La2TiInO6 in R-3 / hybrid DFT (HSE06) / net magnetic moment: 0.10 μB per atom
Rb₂VCl₃F in Immm, uniaxial strain ε = +1.6% along [001] / r2SCAN+D3(BJ) (remark: not the ground state) / net magnetic moment: 0.43 μB per atom
NbRhCo₄ in F-43m / WC / net magnetic moment: 0.90 μB per atom
Co4Al3Ge in P4/mmm, -2% biaxial strain in the (001) plane / optB86b-vdW / net magnetic moment: 0.14 μB per atom
Nb₄Co₅Ir₃ in P2/m / HSE12s / net magnetic moment: 0.91 μB per atom
vanadium(II) chloride in C2/m, +1.5% shear deformation between [010] and [001] / r2SCAN+D3(BJ) / net magnetic moment: 0.00 μB per atom
TiFeO₃ in Amm2 / HISS / net magnetic moment: 0.80 μB per atom
BaSrMnWO₆ in F-43m / PBEsol+U+SOC / net magnetic moment: 0.50 μB per atom
CoPd3 in P4/mmm, +1% biaxial strain in the (001) plane / hybrid DFT (HSE06) / net magnetic moment: 0.78 μB per atom [measured: unstrained CoPd3 (alloy, Fm-3m): saturation moment per atom = 0.85 μB (magnetic induction)]
Hf₂Mn₃Fe in R-3m / hybrid DFT (HSE06) / net magnetic moment: 1.82 μB per atom
ScCo₃Al₄ in Im-3m / DFT (r2SCAN) / net magnetic moment: 0.20 μB per atom
Co₂PtNi in I4/mmm, (100) plane strained biaxially by -2% / DFT (r2SCAN) / net magnetic moment: 1.27 μB per atom